Benchmark for double perovskite Ba2CaTeO6

Lattice constant a: calculated: PBEsol 8.397 Å; HSE06 8.399 Å | expt.: 8.354 Å (cubic double perovskite (elpasolite type), single crystal, 293 K, single-crystal X-ray diffraction)
Density: calculated: HSEsol 6.21 g/cm³; PBE 5.85 g/cm³; r²SCANh 6.06 g/cm³; PBEsol 6.039 g/cm³; r2SCAN 6.01 g/cm³; HSE06 6.03 g/cm³; r²SCAN+rVV10 6.08 g/cm³ | expt.: 6.04 g/cm³ (perovskite-type, X-ray density)
Highest zone-center phonon (calculated without LO-TO splitting): calculated: HSE06 764 cm⁻¹; r²SCANh 763 cm⁻¹; PBEsol 734.6 cm⁻¹; PBE 703.3 cm⁻¹; r2SCAN 745 cm⁻¹ | expt.: 748 cm⁻¹ (powder, Raman)